formula & space group & system & theory & remark & result & measured \\
\hline
HgZn₃Se₃Te & R3m, No. 160 & - & mBEEF & - & formation energy -0.54 eV per atom & - \\
PtMnO2 & R-3m & - & PBEsol & doubtful & formation energy -1.21 eV per atom & - \\
La4Ni3PtO10 & P-1 & -2% biaxial strain in the (001) plane & r2SCAN & - & magnetic moment 0.22 μB per atom & - \\
La₂NiCuSi₄ & Amm2, No. 38 & - & vdW-DF3-opt2 & - & density of states within about 0.2 eV of the Fermi level 0.293 states/eV per atom & - \\
CoCu₂Al₄ & C2/m, No. 12 & +1% (001) biaxial strain & PBEsol & - & volume 13.3 Å³ per atom & - \\
Mo₂Ir₃Co₃ & P6̄m2, No. 187 & - & MS2 & - & density of states within about 0.2 eV of the Fermi level 0.461 states/eV per atom; spin polarisation near the Fermi level 13.15 %; largest spin moment on one atom 1.421 μB & - \\
Co₃Ag₄Cu & P2/m, No. 10 & - & EAM (force field) & - & volume 14.4 Å³ per atom & - \\
In₃AlN₂P₂ & Pmm2, No. 25 & - & HSE03 & - & calculated band gap 0.00 eV & - \\
EuTmCuS3 & Cmcm & - & PBE+U & - & lattice constant a 3.905 Å; lattice constant b 12.95 Å; lattice constant c 10.11 Å & - \\
HfZrTiSe6 & P312 & +1.5% biaxial strain in the (0001) plane & HSE06+D3 & - & volume 25.2 Å³ per atom & - \\
CrTe₃Se₈ & P3̄m1, No. 164 & - & HSE06 & - & largest spin moment on one atom 3.062 μB & - \\
SrNi₂O₆ & P3̄1m, No. 162 & - & r2SCAN & - & elastic constant C44 44.07 GPa; largest spin moment on one atom 0.237 μB; Poisson's ratio (Hill average) 0.349; longitudinal speed of sound in a polycrystal 6.023 km/s; transverse speed of sound in a polycrystal 2.903 km/s; elastic Debye temperature 421.6 K & - \\
CsPdC₂N₂Br & I4/mmm, No. 139 & at p = 4 GPa & PET-OMAD-S (machine-learned potential) & - & volume 20.7 Å³ per atom & - \\
MnCr₆Al₆ & Immm, No. 71 & constrained to the MnCr₆Ga₆ lattice & PBEsol+SOC & doubtful & magnetic moment 0.30 μB per atom & - \\
BaSrRhH₅ & Imm2, No. 44 & -2.4% uniaxial strain parallel to [100] & MS2 & - & volume 14.7 Å³ per atom & - \\
Zn₂Fe₃Ge & R3̄m, No. 166 & constrained to the Mg₂Fe₃Ge lattice & PBEsol & - & mean distance to the nearest neighbour 2.560 Å; mean distance from the Zn site to its 16 nearest neighbours 2.904 Å & - \\
FeAs₃O₇ & C222₁, No. 20 & - & AM05 & not the ground state & magnetic moment 0.18 μB per atom & - \\
Co₂NbGe₂ & I4/mmm, No. 139 & - & HSE06 & - & density of states within about 0.2 eV of the Fermi level 0.405 states/eV per atom & - \\
SrCa₃Ru₂Ga₂ & Cm, No. 8 & - & r2SCAN & - & lattice constant a 14.65 Å; lattice constant b 8.468 Å; lattice constant c 9.055 Å; density 3.833 g/cm³; mean distance to the nearest neighbour 2.780 Å; β of the conventional cell 122.1 ° & - \\
SrCr₄Se₈ & R3̄m, No. 166 & non-spin-polarized & r2SCAN & - & volume 23.2 Å³ per atom & - \\
AuPF6 & Fm-3m & - & SevenNet-l3i5 (machine-learned potential) & - & volume 18.5 Å³ per atom & - \\
B-Ta₂O₅ & - & - & AK13 & doubtful & electron effective mass 1.53 electron masses & - \\
FeV₂S₆ & C2/m, No. 12 & - & rev-vdW-DF2 & - & volume 16.8 Å³ per atom & - \\
FePd7 & Fm-3m & +1.5% biaxial strain in the (110) plane & LDA & - & volume 14.1 Å³ per atom & - \\
C4H16B5NO11 & P1 & -1.5% biaxial strain in the (001) plane & rVV10 & doubtful: the cell isn't fully relaxed & volume 9.1 Å³ per atom & unstrained C4H16B5NO11 (P1): volume = 9.50 Å³/atom (120 K, diffraction) \\
SnSiGe2 & Pmc21 & - & PBEsol & - & volume 24.6 Å³ per atom & - \\
Ag₃Sn₄ & R3̄m, No. 166 & - & PBEsol & - & density 8.528 g/cm³; mean distance to the nearest neighbour 2.910 Å; lattice constant a 3.283 Å; lattice constant c 49.98 Å; mean distance from the Sn site to its 12 nearest neighbours 3.219 Å & - \\
HgZn3S3Te & R3m & - & PET-OMat-S (machine-learned potential) & - & elastic constant C44 18.74 GPa; Poisson's ratio (Hill average) 0.330; longitudinal speed of sound in a polycrystal 3.873 km/s; transverse speed of sound in a polycrystal 1.949 km/s; elastic Debye temperature 226.7 K & - \\
C2H5N11O2 & P-1 & at 4.5 GPa & rVV10 & doubtful & electron effective mass 6.72 electron masses & - \\
Pb₃CdSe₄ & Amm2, No. 38 & constrained to the Pb₃CdS₄ lattice & HSE06 & - & calculated band gap 0.39 eV & - \\
C₁₀Cl₈ & P2₁/c, No. 14 & - & r2SCAN+D3(BJ)-ATM & - & calculated smallest direct gap 2.327 eV & - \\
TiIr & P4/mmm, No. 123 & uniaxial [110] strain of +1.6%, laterally clamped & HSEsol & - & calculated band gap 0.00 eV & unstrained TiIr (phase not stated): band gap = 0 eV (a metal, no gap) \\